Computed values

gamma-TiAl, (100) biaxial strain, ε = +1.2% / DFT (LDA) (remark: without LO-TO splitting) / highest Γ-point phonon frequency 307 cm⁻¹
Hf2SnGeO8 in Immm / DFT-PBEsol / mean atomic volume 11.7 Å^3/atom
LaLuAl2O6 in I-42m / DFT-PBEsol / m_h* (harmonic average over directions) 1.047 m_e
BN in F-43m, at 4.5 GPa / GW (G₀W₀@PBE) / calculated E_g^dir 11.11 eV [experiment: BN (hexagonal (layered), P63/mmc): smallest direct gap = 6.42 eV (film, 300 K, photocurrent excitation spectroscopy)]